Simulation summary

C2 Sn1 Ti1 in R-3m, #166, biaxial ε<sub>∥</sub> = -2.4%, (0001) plane by revPBE => cell volume per atom 11.7 Å^3/atom
NaBeAs in P63/mmc by DFT (PBEsol) => cell volume per atom 18.2 Å^3/atom; vs measured: volume 18.85 Å³/atom (diffraction)
Cd1 Pb3 S6 Sn2 in Cmmm, #65, biaxial ε<sub>∥</sub> = +0.75%, (100) plane by DFT (PBEsol) => cell volume per atom 24.4 Å^3/atom
Bi2 Sb2 Se3 Te3 in R3m, #160 by PBE+D3(BJ) => cell volume per atom 29.8 Å^3/atom